DFT results

P2Se (P2_1/m, no. 11) by HSE06+D3(BJ) => theoretical smallest valence-to-conduction band gap at the same k-point 0.901 eV, hole eff. mass (directional harmonic avg.) 0.364 m_0
SiSSe (Cc, no. 9) by r²SCAN => theoretical smallest valence-to-conduction band gap at the same k-point 3.256 eV
27R-SiC, uniaxial strain ∥ [1-100]: +3%, transverse dimensions constant by SOGGA => theoretical smallest valence-to-conduction band gap at the same k-point 2.897 eV [lab value: unstrained SiC (cubic, F-43m): smallest direct gap = 6.0 eV (300 K)]
MgZn4Se5 (I-4m2), -1.5% biaxial strain in the (001) plane by HISS => theoretical smallest valence-to-conduction band gap at the same k-point 3.071 eV
ordered GaTe0.5S0.5 (P-3m1, no. 164), +4.5% shear deformation between [1-100] and [0001] by GW (G0W0@PBEsol) => theoretical smallest valence-to-conduction band gap at the same k-point 1.493 eV
Hf2GeS4Se2 (Cm, no. 8) by B3LYP => theoretical smallest valence-to-conduction band gap at the same k-point 1.716 eV
Sn2Ge3SiN8 (R3m, no. 160), uniaxially strained by +1.5% along [0001] by AM05 => theoretical smallest valence-to-conduction band gap at the same k-point 1.423 eV
zinc-blende CdSe (F-43m), +2.4% biaxial strain in the (110) plane, other dimensions held by PBEsol => theoretical smallest valence-to-conduction band gap at the same k-point 0.292 eV [lab value: unstrained CdSe (zincblende, F-43m): band gap = 1.7 eV (300 K)]
In3Ga2AsSb4 (R3m, no. 160), uniaxially strained by -0.75% along [0001] by HISS+SOC => theoretical smallest valence-to-conduction band gap at the same k-point 0.244 eV, strain energy 0.551 meV/atom, stress along the uniaxial loading direction (positive for tension) -0.786 GPa
AlB3N3As (Cm, no. 8) by GFN1-xTB (tight binding) (remark: doubtful: the gap is so narrow that the bands may be crossed or inverted) => theoretical smallest valence-to-conduction band gap at the same k-point 0.632 eV
ordered PbSe0.5Te0.5 (P4/nmm, no. 129), biaxially strained by +2.4% in the (001) plane, cell otherwise fixed by HSE06 => theoretical smallest valence-to-conduction band gap at the same k-point 0.964 eV, average of the two in-plane principal stresses (tension taken as positive) 2.611 GPa [lab value: unstrained PbSe0.5Te0.5 (alloy, Fm-3m): band gap = 0.3 eV (300 K, optical gap)]
Ba5P4 (Cmce, no. 64), +1.5% (001) biaxial strain by DD-r2SCANH => theoretical smallest valence-to-conduction band gap at the same k-point 2.010 eV